DFT results

r²SCAN predicts that the zirconium boride ZrB6 (space group Pm-3m) has a density of 3.86 g/cm³ and a cohesive energy of 6.19 eV/atom.
r²SCAN gives Heusler Cu2ZrIn a density of 8.50 g/cm³, an energy above competing phases of -27 meV/atom, a cohesive energy of 4.25 eV/atom and a states at Fermi level of 0.32 per eV per atom.
HSE06 predicts that HoMoO4Cl (space group C2/m) (remark: 4f levels left out) has a calculated band gap of 3.76 eV.
r²SCAN predicts that a V_Bi^0 center in lanthanum bismuth sulfide La3BiS6 (space group P21/m) (μ_Bi at the Bi-rich limit) has a formation energy of 3.22 eV.
r²SCAN predicts that Mg3Pd5 (space group Pbam) has a volume of 15.4 Å³ per atom.
a hybrid's calculation of manganese's light (HSE06 ΔSCF on r2SCAN+U's structure, scaled to measurement) predicts that Mg2OS (space group Pmmn) has an energy of Mn²⁺'s emission of 1.818 eV.
r²SCAN gives palladium diphosphide (PdP2) (space group C2/c) a volume of 16.9 Å³ per atom.
r²SCAN gives a (103)-oriented surface of yttrium nickel silicide YNi2Si2 (space group I4/mmm) (remark: on (103), next to Ni) a barrier to splitting adsorbed H2 in r2SCAN of 0.36 eV and a transition-state energy for splitting H2 in r2SCAN of -0.01 eV.
r²SCAN gives Ca16AgSi7O32 (space group Cm) (remark: the magnetic order is undecided) a largest atomic moment of 0.67 μB, a magnetisation of 0.04 T and a lead of parallel spins over the best other order of 0.0 meV per magnetic atom.
r2SCAN+rVV10 predicts that Mg8Al (space group I4/mmm) has a net magnetic moment of 0.00 μB per atom.
r2SCAN+rVV10 predicts that the magnesium mercury sulfide Mg2HgS3 (space group Fdd2) has a net magnetic moment of 0.00 μB per atom.
r2SCAN+U predicts that Ba7SrLa16Cu4Pt4O40 (space group C2/m) has a shear modulus of 51 GPa and a Young's modulus of 136 GPa.
r2SCAN+rVV10 gives Tb5BS4 (space group I4/m) a shear modulus of 66 GPa and a Young's modulus of 162 GPa.
r²SCAN gives the scandium copper silicide Sc3CuSi2 (space group Pnma) a calculated band gap of 0.00 eV.
derived from HSE06, and from the study of doping limits (r2SCAN+rVV10, against HSE06's band edges) gives Ag2HgGeTeSe3 (space group Cm) a span between the two doping limits of 0.35 eV.
an optimally tuned hybrid (PBE-based, with a spin-orbit correction) predicts that beta-bismuth orthotantalate has a calculated excess of the least direct gap over the band gap, by the optimally tuned hybrid of 0.01 eV.
r²SCAN gives the (001) surface of Rh3SnB (space group P4/mbm) a surface energy of 1.66 J/m².
HSE06 gives BiAl7Ge8O28 (space group P1) a formation energy of -2.21 eV per atom.
r²SCAN predicts that the (110) surface of La2O (space group P4/mmm) has a surface energy of 0.69 J/m².
r²SCAN predicts that a (011)-oriented surface of Zr3SiC (space group Cmcm) has a surface energy of 1.97 J/m².
r²SCAN gives the scandium zirconium oxide Sc2ZrO5 (space group Pnma) a volume of 13.4 Å³ per atom.
r²SCAN predicts that Y2NiZn intermetallic (space group P21/m) has a shear modulus of 18 GPa and a Young's modulus of 50 GPa.
PBEsol predicts that a (011)-oriented surface of hafnium aluminum nitride Hf4AlN2 (space group Cmcm) has a surface energy of 2.13 J/m².
r²SCAN predicts that Nb10Si6N (space group P-31m) has a density of 7.14 g/cm³, a cohesive energy of 6.51 eV/atom and a states at Fermi level of 0.569 per eV per atom.